Simulation summary

r²SCAN run on L10 iron platinum (No. 123), (101) slab finished: work function Φ = 4.7 eV
Boltzmann equation in r2SCAN run on ZrTe4 (P4/mcc) finished: fraction of the phonon thermal conductivity carried by interband tunneling at 300 K (r2SCAN BTE) = 2.00 %, ⟨Γ/ω⟩ (phonon BTE, r2SCAN, 300 K) = 1.40 %
r²SCAN run on silver metagermanate (No. 19) finished: static dielectric constant = 10
r²SCAN run on La3Sn4 (No. 63) finished: shear modulus G = 33 GPa, tensile modulus = 83 GPa
r2SCAN+rVV10 run on thorutite (thorium titanate) finished: E_f = -3.7 eV/atom [measured: formation enthalpy -3095 kJ/mol (monoclinic (thorutite), 298 K)]
r²SCAN run on Hf5CuPb3 (No. 193), (21-30) slab finished: γ_surf = 1.4 J m⁻²
optB86b-vdW run on CSe2 (Cmce) finished: volume = 28 Å^3/atom
r2SCAN+rVV10 run on K2TeSe3 (No. 14) finished: lattice thermal conductivity along the most conductive direction at 300 K (BTE, r2SCAN) = 0.82 W/(m K)
Boltzmann equation in the hybrid HSE06 run on ZnAlSbTe (No. 160) finished: ratio of coherences' conductivity κC to total lattice thermal conductivity at 300 K (Boltzmann equation, HSE06) = 0.27 %, anisotropy factor κ_lat(max)/κ_lat(min) at T = 300 K from the BTE with the HSE06 hybrid functional = 1.12, κL along the lowest-κ direction at 300 K (HSE06, BTE) = 14.30 W/(m K), mode-averaged relative phonon linewidth ⟨Γ/ω⟩ (HSE06 + BTE, 300 K) = 0.62 %, mean phonon thermal conductivity at 300 K from Boltzmann transport with the HSE06 hybrid functional = 15.47 W/(m K), average lattice thermal conductivity at 300 K for a grain size of 20 nm (HSE06) = 3.28 W/(m K)
Boltzmann equation in r2SCAN run on CaMn2Bi2 (No. 164) finished: fraction of the phonon thermal conductivity carried by interband tunneling at 300 K (r2SCAN BTE) = 1.84 %, ⟨Γ/ω⟩ (phonon BTE, r2SCAN, 300 K) = 1.28 %
r2SCAN+rVV10 run on cadmium tetraphosphide (No. 92) finished: K0 = 69 GPa
HSE run on CdZr2O5 (Cmcm) finished: magnetization M = 0.0 μ_B/atom
r2SCANh run on La4Sb2O9 (P1) finished: ε∞ = 3.63, lowest optical phonon frequency at Γ = 48 1/cm, max. Gamma-point phonon frequency (incl. LO/TO splitting) = 709 1/cm
r²SCAN run on Zr2TiRh3 (No. 71) finished: E_f = -0.9 eV/atom
HSE run on BGGS (No. 1) finished: computed VBM–CBM gap = 3.5 eV [measured: BaGa2GeS6 (trigonal, R3): band gap 3.26 eV]
r2SCAN, at 300 K with vibrations run on Zr5Al3 (No. 140) finished: vibrationally corrected r²SCAN volume at 300 K = 20.90 Å^3/atom
Meep, on r2SCAN+rVV10 with the gap of HSE06 run on Bi2OF4 (No. 15) finished: WGP ER (λ = 193 nm) = 13.8 dB, wire-grid transmittance T at λ = 193 nm = 11 %
r²SCAN run on ZrTa2C3 (No. 164) finished: room-temperature resistivity = 20 micro-ohm cm
r²SCAN run on TiVP (No. 62) finished: K0 = 197 GPa
r2SCAN+U run on B-site ordered inverse spinel nickel ferrite (No. 91) finished: computed Eg (direct) = 2.45 eV
r2SCAN+U run on double perovskite La2FeCrO6 (No. 14) finished: magnetization M = 0.0 μ_B/atom
HSE06+D3 run on InTe (P63/mmc) finished: volume = 34 Å^3/atom [measured: InTe (Fm-3m): volume 29.22 Å³/atom (diffraction)]
HSEsol run on chalcopyrite copper gallium sulfide (No. 122) (remark: without LO-TO splitting) finished: top zone-centre optical mode = 376 1/cm [measured: highest zone-centre phonon 372 cm⁻¹ (chalcopyrite, Raman spectroscopy)]
r²SCAN run on Y3InO6 (No. 206) finished: density ρ = 5.47 g cm⁻³, E_hull (compound itself excluded from the hull) = 30 meV/atom, cohesive energy (E_coh) = 6.52 eV/atom